Calculated properties

Formula	Symmetry	Case	Method	Remark	Result	experiment
Co13Fe3	Amm2	-	MEAM (force field)	-	V/N 11.2 A^3/atom	-
Cs6H2ClF3	Cm	-	PBEsol	-	wavenumber of the lowest-lying optical phonon at the Brillouin zone centre (negative if imaginary) 25.28 cm-1; ε∞ (isotropic average) 2.692; static refractive index n(0) averaged over directions 1.641	-
A15 trichromium silicide	-	(001)-plane biaxial strain: +1%	r²SCAN	-	V/N 11.3 A^3/atom	unstrained Cr3Si (Pm-3n): volume = 11.81 Å³/atom (diffraction)
AsAuF6	Fm-3m	-	SevenNet-l3i5 (machine-learned potential)	-	V/N 19.4 A^3/atom	-
CsCl-type uranium monoarsenide	-	-	PBEsol	-	V/N 20.5 A^3/atom	UAs (Fm-3m): volume = 23.96 Å³/atom (diffraction)
Fe4CoAl2	R-3m	on the lattice of Fe4CoGa2	r²SCAN	-	total magnetic moment per atom 1.46 μB per atom	-
Ga2AlAs3	Cm	-	MACE-MPA-0 (machine-learned potential)	-	wavenumber of the lowest-lying optical phonon at the Brillouin zone centre (negative if imaginary) 56.37 cm-1	-
Ti2VIr2CoAl2	P-4m2	P-4m2 chemical order, 100% hetero-pairs	r²SCAN	-	lattice parameter along the a axis 4.294 Å; c-axis lattice parameter 6.090 Å; crystallographic density Dx 9.521 g/cc; average nearest-neighbor distance 2.616 Å	-
NbPt3	Pm-3m	-0.75% uniaxial strain along [001]	SOGGA	-	density of electronic states g(E) within roughly 0.2 eV on either side of the Fermi level 1.320 states/eV per atom; mean Fermi velocity ⟨vF⟩ 2.581 10⁵ m/s; E_strain 0.618 meV/atom; uniaxial stress (+ tensile, − compressive) -1.681 GPa	-
Mg2YSbO6	R3	-	rSCAN	doubtful	harmonic mean of the directional hole effective masses 3.712 m0	-
BaSrGeAs2	P2_1	(001)-plane biaxial strain: -0.75%	r²SCAN	-	harmonic mean of the directional hole effective masses 0.764 m0; E_strain 1.029 meV/atom; average in-plane stress (tensile positive) -0.672 GPa	-
BaSr3Au4Si4	C2/m	-	LDA	-	ΔEf -0.68 eV atom⁻¹	-
KCoO2	P6_3/mmc	-	r²SCAN	-	bulk modulus B0 148 GPa	-
GeSi5	P2/c	(001)-plane biaxial strain: +2%	MS2	-	electron effective mass m* 0.29 m0	-
TlFeSe2	C2/m	-3% uniaxial strain along [010]	PBEsol+DMFT	not the ground state	highest long-lived on-site d-electron moment in the paramagnetic (PM) phase 0.960 μ_B; highest instantaneous on-site magnetic moment of the d electrons 2.045 μ_B; quasiparticle mass renormalization 1.964	-
La4PSe3	I4/mmm	-	r2SCAN+D3(BJ)-ATM	-	density of electronic states g(E) within roughly 0.2 eV on either side of the Fermi level 0.486 states/eV per atom	-
VRh3	Pm-3m	(001)-plane biaxial strain: -1.6%	r²SCAN	-	V/N 13.2 A^3/atom	unstrained VRh3 (Pm-3m): volume = 13.55 Å³/atom (diffraction)
AgPbSeF	P4/nmm	(001)-plane biaxial strain: +2%	LDA	-	calculated lowest direct band-gap energy E_dir 1.349 eV	-
BaCa2Al	Cmcm	on the lattice of BaCa2Sn	SCAN	-	density of electronic states g(E) within roughly 0.2 eV on either side of the Fermi level 1.016 states/eV per atom	-
Nb3Cr5	Im-3m	-	PBEsol	-	V/N 13.6 A^3/atom	-
Ba3NbFe2S9	P-3m1	at p = 1 GPa	HSE06	-	V/N 22.2 A^3/atom	-
gray As	R-3m	-	PBEsol+D3(BJ)	-	density of electronic states g(E) within roughly 0.2 eV on either side of the Fermi level 0.106 states/eV per atom	-
Mg2IrZnO6	R3	-	r²SCAN	-	ΔEf -1.77 eV atom⁻¹	-
Ca2TaO4	I4/mmm	-	LDA	-	ΔEf -3.31 eV atom⁻¹	-
MgCuSSe	R3m	-	SevenNet-0 (machine-learned potential)	-	ΔEf -0.63 eV atom⁻¹	-
Ru7Ir	P-6m2	-	r2SCAN+rVV10	-	density of electronic states g(E) within roughly 0.2 eV on either side of the Fermi level 0.745 states/eV per atom	-
FeZn13	C2/m	(001)-plane biaxial strain: -1.2%	r²SCAN	-	distance from zinc to the furthest atom in its first coordination sphere 3.147 Å; ε⊥ (normal to the (001) plane) 0.965 %	-
plutonia	I4_1/amd	-	PBEsol+SOC	doubtful	density of electronic states g(E) within roughly 0.2 eV on either side of the Fermi level 1.283 states/eV per atom	-
KVSe2O8	C2/m	fixed KVS2O8 cell	r²SCAN	-	average nearest-neighbor distance 1.759 Å; mean distance between the selenium site and the 4 closest atoms 1.649 Å	-
CsCl-type rhodium aluminide	-	(001)-plane biaxial strain: -1.5%	HSE06	-	calculated Eg 0.00 eV	-
PtS2	P63mc	on the lattice of PbS2	SCAN	-	electron effective mass m* 0.43 m0	-
FeMn2Si2	Immm	-	PBEsol	without LO-TO splitting	highest Γ-point phonon frequency 531 cm-1	-